Calculated properties

RhCu2Ag (P2/m)
functional: LDA
mean density of states in a window of roughly ±0.4 eV centred on E_F: 0.677 states/eV per atom

Cr2WP3(11-20) (P-6m2, #187), 6.2 Å thick layer
functional: r²SCAN
remark: doubtful
work function Φ: 4.68 eV

Al, (001) film, about 10 Å thick, with Ni for the outermost Al
functional: WC
remark: doubtful
mean density of states in a window of roughly ±0.2 eV centred on E_F: 0.494 states/eV per atom

MgCdS2O8 (Amm2)
functional: r²SCAN
unit-cell parameter a: 6.550 Å
unit cell dimension b: 6.555 Å
unit cell dimension c: 6.568 Å

TaTiSi4 (F222, #22)
functional: PBEsol
unit-cell parameter a: 4.781 Å
unit cell dimension b: 8.244 Å
unit cell dimension c: 8.563 Å

Al2Cu (C2/m), (100) surface, 20.1 Å film
functional: PBEsol+D3
remark: doubtful: it includes the strain energy of another functional's geometry
γ_surf: 1.37 J m⁻²

Al2InAsSb2(100) (I-4m2, #119), 6.4 Å thick layer
functional: LDA
⟨d_NN⟩: 2.586 Å
z_max − z_min of the slab's atomic positions: 5.063 Å
smallest interatomic separation: 2.442 Å

ThMn12-type TiBe12
functional: LDA
mean density of states in a window of roughly ±0.4 eV centred on E_F: 0.220 states/eV per atom

trigonal Cs3Sb2Cl9 (P321, #150), neutral O interstitial defect (O_i), 28-site supercell
functional: PBE
largest displacement of a host atom: 0.783 Å

HfZr2Ti2N5 (Immm)
functional: RPBE
E_form: -1.73 eV/atom

AlP (Pa-3, #205), neutral Al-site vacancy (VAl), aluminum-rich, 32 atoms/cell
functional: RPBE
remark: doubtful: it includes the strain energy of another functional's geometry
formation energy E_f: 3.51 eV

Re3MoS4Te4 (R3m, #160), neutral Te-site vacancy (VTe) (next to 3 Re), 24-site supercell
functional: PBE
remark: doubtful
mean density of states in a window of roughly ±0.4 eV centred on E_F: 0.326 states/eV per atom

CoB(010) (Cmcm, #63), 7.1 Å thick layer
functional: PBEsol
mean density of states in a window of roughly ±0.2 eV centred on E_F: 0.596 states/eV per atom

SnSSe (P6_3mc, #186), freestanding sheet, 2-layer-thick film
functional: r2SCAN+D3(BJ)
energy of cleavage: 0.31 J m⁻²

Al2CoRu (P4/mmm, #123), neutral Ru-site vacancy (VRu), 32-atom supercell, elemental reference states
functional: MACE-MPA-0 (machine-learned potential)
formation energy E_f: 1.61 eV

α-GeTe(11-20), 8.3 Å thick layer
functional: PW91
CBM depth below vacuum: 4.07 eV
experimental value: GeTe (R3m): electron affinity = 4.2 eV (2e+20 carriers per cm³, from Al-Al2O3-GeTe junction, tunnelling)

TiZrHfN3 (Imm2, #44), neutral Ti-on-Zr antisite defect (TiZr), 30-atom supercell, elemental reference states
functional: PET-OMAD-S (machine-learned potential)
formation energy E_f: 0.10 eV

ReSnS3Se (P3m1, #156), Al dopant on a Sn site (AlSn), 1/4 substitution
functional: PBE+D3(BJ)
substitution energy E_sub: -1.80 eV

cuprite (Cu2O), N dopant on an O site (NO), 1/8 substitution
functional: SevenNet-0 (machine-learned potential)
substitution energy E_sub: 2.32 eV

GaInSe2, Pb dopant on an In site (PbIn) in a sheet, 1/9 substitution
functional: vdW-DF-C09
remark: doubtful: it includes the strain energy of another functional's geometry
substitution energy E_sub: 1.42 eV

Al4CuIr(100) (I422, #97), 12.2 Å thick layer
functional: PBE
mean density of states in a window of roughly ±0.2 eV centred on E_F: 0.406 states/eV per atom

Ti2AlCu (P4/mmm), neutral N interstitial, 32-atom cell, from the pure elements
functional: LDA
remark: doubtful: it includes the strain energy of another functional's geometry
formation energy E_f: -3.64 eV

MnP-type PdGe (Pnma)
functional: optB88-vdW
atomic volume: 17.1 A^3/atom
experimental value: volume = 15.75 Å³/atom (diffraction)

Al6NbTi (C2/m, #12), Ga dopant on an Al site (GaAl) (next to 8 Al, 1 Nb and 3 Ti), 1/18 substitution
functional: PBEsol
mean density of states in a window of roughly ±0.4 eV centred on E_F: 0.319 states/eV per atom